{"formula": "SrAgSF", "sg": "P4/nmm", "xc": "AFQMC on cohesion (with the RPA's size correction)", "auxiliary-field QMC cohesive energy E_coh [eV per atom]": 4.327, "fraction of the cohesive energy due to electron correlation [%]": 33}
{"formula": "Y2W2O7", "sg": "C2/m", "xc": "r2SCAN+U", "incompressibility [GPa]": 194}
{"formula": "half-Heusler MgPdSb", "sg": "F4̄3m", "xc": "r2SCAN meta-GGA", "magnetic moment [μB/atom]": 0.0}
{"formula": "ilmenite CdTiO₃", "sg": "R3̄", "xc": "r2SCAN meta-GGA", "enthalpy of formation [eV per atom]": -2.5, "measured": "formation enthalpy -1231 kJ/mol (298 K, Barin's thermochemical tables)"}
{"formula": "Ir₃Si₂", "sg": "P6̄m2", "xc": "r2SCAN meta-GGA", "enthalpy of formation [eV per atom]": -0.2}
{"formula": "SrLaNiRuO₆", "sg": "Pc", "xc": "HSE06 hybrid DFT", "computed min. direct gap [eV]": 2.66}
{"formula": "TaVSi", "sg": "Fmmm", "case": "NM calculation", "xc": "r2SCAN meta-GGA", "shear modulus μ [GPa]": 111, "elastic modulus [GPa]": 282}
{"formula": "Bi₆WO₁₂", "sg": "R3̄", "xc": "r2SCAN meta-GGA", "incompressibility [GPa]": 67}